Computed values

Task: estimate the r²SCAN result for substitutional yttrium on the titanium site in tetragonal SrTiO₃ (1 in 8) (remark: doubtful: the moment doesn't fit the electron count, so bands are partly filled on this k-mesh).
Answer: total magnetic moment per cell 0.820 Bohr magnetons and maximum spin magnetic moment on a single atom 0.048 Bohr magnetons

Task: estimate the GGA-PBEsol result for AlB2-type CrB₂ [No. 191].
Answer: cell volume per atom 7 Å³ per atom
Measurements on CrB2 (P6/mmm) find a volume of 7.82 Å³/atom (diffraction).

Q: What does GGA-PBEsol give for MgZn3V2O8 [R-3m]?
A: The magnetic moment per atom is 0.1 μ_B/atom.

Task: estimate the r²SCAN result for HfIrIn [P-62m].
Answer: cell volume per atom 18 Å³ per atom

Task: estimate the HSE result for a neutral lutetium vacancy defect in double perovskite Sr₂LuNbO₆ (40-atom cell).
Answer: calculated largest spacing between adjacent energy levels near the Fermi level 2.756 eV, calculated ε(lowest unoccupied) − ε(highest occupied) 0.545 eV, total magnetic moment per cell 3 Bohr magnetons and maximum spin magnetic moment on a single atom 0.556 Bohr magnetons

Task: estimate the MGGAC result for a neutral silicon vacancy defect in LaFe₂Si [No. 160] (32-atom cell).
Answer: electronic DOS in a window of about ±0.4 eV centered on the Fermi energy 0.712 states/eV per atom, spin polarization ratio near the Fermi energy -28.92 % and maximum spin magnetic moment on a single atom 2.620 Bohr magnetons

Task: estimate the AM05 result for substitutional chlorine on the selenium site (site 4 of 4) in ordered Mg₀.₅Zn₀.₅S₀.₅Se₀.₅ [No. 6] (1 in 8) (remark: doubtful: the run may have ended in a false, metastable or unconverged electronic or spin state).
Answer: calculated largest spacing between adjacent energy levels near the Fermi level 1.521 eV

Task: estimate the r²SCAN+SOC result for a neutral hafnium vacancy defect (site 1 of 5) in Hf₅ZrC₃N₃ [No. 156] (36-atom cell, from the pure elements) (remark: doubtful: it includes the strain energy of another functional's geometry).
Answer: defect formation enthalpy ΔH_f 5.6 eV

Q: What does PBEsol+DMFT give for substitutional chlorine on the sulfur site (next to 2 Ta and 1 V) in Ta₂MoVS₈ [No. 25] (6.25% Cl)?
A: The max. long-lived d moment (PM state) is 0.619 Bohr magnetons and the highest instantaneous on-site magnetic moment of the d electrons is 1.900 Bohr magnetons.

Q: What does r²SCAN give for the Au₅Cu₆Zn(001) surface [No. 71] (5.9 Å film)?
A: The surface energy per unit area is 1.3 J/m2.

Task: estimate the MS-B86bl result for W2S2SeTe [Cm].
Answer: orientationally averaged effective hole mass (harmonic average) 1.000 m₀

Q: What does OFR2 give for ordered Fe₂Co₃Al₀.₅Ga₀.₅ [No. 12]?
A: The magnetic moment per atom is 1.6 μ_B/atom.